Computed values

Within PBEsol, Sc3Fe2Cu [P4/mmm, no. 123] is found to have a V/N of 15.2 Å3/atom.
Within N12, GaAl2N2As [P3m1, no. 156] is found to have a V/N of 13.4 Å3/atom.
In the lab, unstrained W (Im-3m) shows a volume of 15.85 Å³/atom (diffraction). alpha-W (uniaxially strained by -0.5% along [110]) was studied in GFN1-xTB (tight binding), where its V/N equals 17.1 Å3/atom.
Pb3Ti2SnO9 [Cm, no. 8] (uniaxially strained by -3% along [001]) was studied in r²SCAN, where its V/N equals 12.8 Å3/atom.
Lu6CN2 [C2/m, no. 12] was studied in PBEsol, where its V/N equals 18.6 Å3/atom.
Within PBEsol, WNiRu3 [Cm] is found to have a V/N of 13.3 Å3/atom.
TiAgGe2 [P4/nmm, no. 129] was studied in HSE06, where its V/N equals 16.5 Å3/atom.
Hf7Ru [I4/mmm] was studied in PBEsol, where its V/N equals 19.9 Å3/atom.
Ge5Se6 [R-3m, no. 166] was studied in rev-vdW-DF2, where its V/N equals 22.6 Å3/atom.
In2GaS [Cmcm, no. 63] (under biaxial strain of -3% in the (010) plane) was studied in HSE06, where its V/N equals 21.8 Å3/atom.
Within PBEsol, Au3Ag2Zn [Cmmm, no. 65] is found to have a V/N of 16.3 Å3/atom.
Within r²SCAN, ZnSc4As4S [R3m, no. 160] is found to have a V/N of 26.7 Å3/atom.